DFT results

When LiPt6Be in R-3 is calculated with r2SCAN meta-GGA, the elastic shear modulus is 24 GPa and the Young's modulus is 70 GPa.
When lithium cadmium germanide (Li₂CdGe) in P3̄m1, #164 is calculated with r2SCAN meta-GGA, the elastic shear modulus is 30 GPa and the Young's modulus is 72 GPa.
When CrB2 in P63/mmc is calculated with DFT (PBE), the elastic shear modulus is 237 GPa and the Young's modulus is 557 GPa. Experimentally, CrB2 (P6/mmm) has a shear modulus of 175 GPa (single crystal, 300 K, rectangular parallelepiped resonance) and a Young's modulus of 540 GPa.
We ran r2SCAN meta-GGA on RhPdAs in P-62m and found that its elastic shear modulus is 55 GPa and its Young's modulus is 150 GPa.
We ran r2SCAN meta-GGA on yttrium nickel silicide (Y₂NiSi₃) in P6/mmm, #191 and found that its elastic shear modulus is 81 GPa and its Young's modulus is 195 GPa.
We ran r2SCAN meta-GGA on strontium beryllium oxide (Sr₂Be₃O₅) in P321, #150 and found that its elastic shear modulus is 67 GPa and its Young's modulus is 169 GPa.
We ran DFT (PBE) on CeCoIn5 in P4/mmm and found that its elastic shear modulus is 39.3 GPa and its Young's modulus is 98 GPa.
When intermetallic MgCoGa₅ in P4/mmm, #123 is calculated with r2SCAN meta-GGA, the elastic shear modulus is 28 GPa and the Young's modulus is 75 GPa.
When KPt2AlO6 in P-31m is calculated with r2SCAN+rVV10, the elastic shear modulus is 33 GPa and the Young's modulus is 85 GPa.
When Y2MgBe4S in R-3m is calculated with r2SCAN meta-GGA, the elastic shear modulus is 71 GPa and the Young's modulus is 166 GPa.
When barium mercury oxide (BaHgO₂) in R3̄m, #166 is calculated with r2SCAN meta-GGA, the elastic shear modulus is 11 GPa and the Young's modulus is 30 GPa.
When titanium tantalum aluminum boride (TiTaAlB₆) in P6̄m2, #187 is calculated with DFT (PBE), the elastic shear modulus is 204.6 GPa and the Young's modulus is 484 GPa.
We ran r2SCAN meta-GGA on HfCo2PH in Cmcm and found that its elastic shear modulus is 101 GPa and its Young's modulus is 265 GPa.
When rubidium barium uranium oxide (Rb₄BaU₃O₁₂) in R3̄m, #166 is calculated with r2SCAN+rVV10, the elastic shear modulus is 39 GPa and the Young's modulus is 102 GPa.
We ran r2SCAN meta-GGA on Ba9Sr11O20 in R-3m and found that its elastic shear modulus is 47 GPa and its Young's modulus is 119 GPa.
We ran r2SCAN meta-GGA on niobium palladium phosphide (NbPdP₈) in P1̄, #2 and found that its elastic shear modulus is 56 GPa and its Young's modulus is 140 GPa.